DFT results

formula	space group	case	measured	theory	result
A15 Zr3Sn	Pm-3n	-	a = 5.634 Å (beta-W type, Guinier X-ray diffraction)	r2SCAN	unit cell dimension a 5.637 angstrom
face-centered cubic gold	-	-	a = 4.08 Å (fcc), density 19 g/cm³ (rounded to integer)	LDA	unit cell dimension a 4.054 angstrom; mass per unit volume 19.64 g/cm3; mean nearest-neighbour (NN) spacing 2.867 angstrom; min. internuclear distance 2.867 angstrom
tetragonal SnPbO2	P4/nmm	at a (001) biaxial strain of +1.6%	-	rev-vdW-DF2	unit cell dimension a 3.994 angstrom; length of lattice vector c 9.827 angstrom
hexagonal NbBaS3	P63/mmc	Bi dopant on a Nb site (Bi_Nb), substituted fraction x = 1/6	-	r2SCAN	unit cell dimension a 6.915 angstrom; length of lattice vector c 5.999 angstrom; average of the 6 shortest interatomic distances from the doping site 2.753 angstrom; change in cell volume per atom 4.696 %
orthorhombic Al3GaPSb3	Amm2	-	-	PBE	unit cell dimension a 4.271 angstrom; b 8.552 angstrom; length of lattice vector c 12.07 angstrom; mass per unit volume 4.119 g/cm3; mean nearest-neighbour (NN) spacing 2.545 angstrom; mean interatomic distance between antimony and its 4 nearest neighbouring atoms 2.665 angstrom
monoclinic AlGa2InSb4	Pm	-	-	PBE	unit cell dimension a 7.751 angstrom; b 4.470 angstrom; length of lattice vector c 7.755 angstrom; mass per unit volume 5.037 g/cm3; mean nearest-neighbour (NN) spacing 2.715 angstrom; mean interatomic distance between aluminum and its 4 nearest neighbouring atoms 2.710 angstrom
rhombohedral indium gallium zinc oxide (InGaZnO4)	R3m	F dopant on an O site (F_O) (next to 3 In and 1 Zn), substituted fraction x = 1/16	-	PBE	unit cell dimension a 3.382 angstrom; length of lattice vector c 26.31 angstrom; average of the 4 shortest interatomic distances from the doping site 2.325 angstrom; change in cell volume per atom 2.350 %
rhombohedral Sb2SSeTe	R3m	Sn dopant on a Sb site (Sn_Sb) (3-fold site), substituted fraction x = 1/14	-	PBE+D3(BJ)	unit cell dimension a 4.055 angstrom; length of lattice vector c 28.28 angstrom; average of the 3 shortest interatomic distances from the doping site 2.723 angstrom; change in cell volume per atom -0.493 %
zinc blende Si0.5Ge0.5	-	Sb dopant on a Ge site (Sb_Ge), substituted fraction x = 1/16	-	PBEsol	unit cell dimension a 5.561 angstrom; average of the 4 shortest interatomic distances from the doping site 2.581 angstrom; change in cell volume per atom 1.209 %
rhombohedral ordered Ge1.5Si1.5N4	R3	C dopant on a N site (C_N) (next to 3 Si), substituted fraction x = 1/16	-	PBEsol	unit cell dimension a 9.465 angstrom; length of lattice vector c 5.717 angstrom; average of the 3 shortest interatomic distances from the doping site 1.865 angstrom; change in cell volume per atom 1.157 %
orthorhombic AlCuNiMo	Pmmm	Ga dopant on an Al site (Ga_Al), 12.5% Ga doping	-	PBEsol	unit cell dimension a 3.651 angstrom; b 3.707 angstrom; length of lattice vector c 3.795 angstrom; average of the 12 shortest interatomic distances from the doping site 2.635 angstrom; change in cell volume per atom 0.005 %
hexagonal CdLiC12	P6/mmm	In dopant on a Cd site (In_Cd), substituted fraction x = 1/4	-	PBEsol	unit cell dimension a 4.287 angstrom; length of lattice vector c 10.16 angstrom; average of the 12 shortest interatomic distances from the doping site 3.514 angstrom; change in cell volume per atom -4.529 %
Sr2TiTaO6	P4/mmm	-	-	PBEsol	unit cell dimension a 3.968 angstrom; length of lattice vector c 7.934 angstrom
trigonal In5BN6	P31m	Cd dopant on an In site (Cd_In) (site 2 of 2), substituted fraction x = 1/15	-	LDA	unit cell dimension a 5.797 angstrom; length of lattice vector c 5.384 angstrom; average of the 4 shortest interatomic distances from the doping site 2.281 angstrom; change in cell volume per atom 0.126 %
MgSnN2	R3m	-	-	PBE	unit cell dimension a 3.439 angstrom; length of lattice vector c 16.96 angstrom; mass per unit volume 4.903 g/cm3; mean nearest-neighbour (NN) spacing 2.065 angstrom; mean interatomic distance between tin and its 4 nearest neighbouring atoms 2.123 angstrom
3R-copper indium oxide	-	-	a = 3.29, c = 17.39 Å (3-layer polytype, powder)	PBE	unit cell dimension a 3.360 angstrom; length of lattice vector c 17.47 angstrom